Ra2TiMoO6 (I4/mmm)
functional: r2SCAN+U
volume: 14 Å³ per atom

monoclinic silver cobalt fluoride Ag2CoF5 (C2/c, No. 15)
functional: r2SCAN
volume: 13 Å³ per atom

tetragonal barium manganese germanide BaMnGe (P4/nmm, No. 129)
functional: r2SCAN
volume: 27 Å³ per atom
expt.: volume = 26.73 Å³/atom (diffraction)

Sr3TiTcO7 (I4mm)
functional: r2SCAN+U
volume: 13 Å³ per atom

monoclinic potassium silver vanadium chloride K2AgVCl6 (C2/m, No. 12)
functional: r2SCAN+rVV10
volume: 25 Å³ per atom

tetragonal BaNi2P4
functional: PBE
volume: 18 Å³ per atom

orthorhombic lithium copper arsenide Li5CuAs2 (Pmma, No. 51)
functional: r2SCAN+rVV10
volume: 15 Å³ per atom

tetragonal thallium molybdenum chloride Tl2MoCl6 (I4/mmm, No. 139)
functional: r2SCAN+U
volume: 27 Å³ per atom